Simulation summary

With GGA-PBE, we obtain for the (001) B20 cobalt monosilicide surface [P2₁3] (film thickness 8.8 Å) a work function of 4.53 eV. When CoSi (P213) is measured, the work function is 4.87 eV (polycrystal). With PBE+D3(BJ), we obtain for monoclinic S₂Se₄Sn₃ [Cm] a mean electron effective mass of 0.29 electron masses. With r²SCAN, we obtain for antimony incorporated on the silicon sublattice (next to 4 Si) in tetragonal CSi₃ [P4̄m2] (x_Sb = 16.7%) a density of states within about 0.4 eV of the Fermi level of 0.211 states/eV per atom. Calculations on wurtzite zinc(II) sulfide with r²SCAN yield a theoretical smallest direct gap of 2.790 eV. When it is measured, the band gap is 3.91 eV (2H, 2 K, gap at Gamma). Calculations on tetragonal BiK₄O₁₂Sb₂Ta [I4/mmm] with GGA-PBEsol (remark: doubtful: it includes the strain energy of another functional's geometry) yield an energy of mixing from K2TaSbO6 and K2BiSbO6 in the P4/mmm structure of -0.975 meV/atom. With GGA-PBEsol, we obtain for Cu4BiAsP2S4 [Pm] a density of 5.275 g/cm³, a mean distance to the nearest neighbour of 2.240 Å, a lattice constant a of 5.333 Å, a lattice constant b of 3.804 Å, a lattice constant c of 11.30 Å and a β of the conventional cell of 90.09 °. Calculations on Nb3B2 [P4/mbm] with r²SCAN yield a lattice constant a of 6.204 Å and a lattice constant c of 3.293 Å. As measured, it has a = 6.185, c = 3.281 Å (U3Si2 type). With GGA-PBE, we obtain for indium(III) antimonide (InSb) a volume of 36.4 Å³ per atom. Measurements on it find a volume of 34.12 Å³/atom (diffraction). With GGA-PBE, we obtain for ZrHf2TiO8 [P-1] a formation energy of -3.37 eV per atom. With SevenNet-l3i5+D3(BJ) (machine-learned potential), we obtain for monoclinic hafnium dioxide a formation energy of -3.63 eV per atom. In the lab, it shows a formation enthalpy of -1144.7 kJ/mol (monoclinic, 298 K). Calculations on the (110) surface plane of zinc telluride (ZnTe) (film thickness 8.7 Å) with WC (remark: doubtful: it includes the strain energy of another functional's geometry) yield a surface energy of 0.40 J/m². Experimentally, it has a surface energy of 0.56 J/m² ((110) face, fracture energy, fracture experiments). Calculations on carbon incorporated on the nitrogen sublattice in hexagonal AlNW₂ [P6₃/mmc] (1 out of 8) with GGA-PBE yield a lattice constant a of 2.844 Å, a lattice constant c of 14.84 Å, a mean distance from the doped site to its 6 nearest neighbours of 2.171 Å and a change in volume per atom of 0.214 %.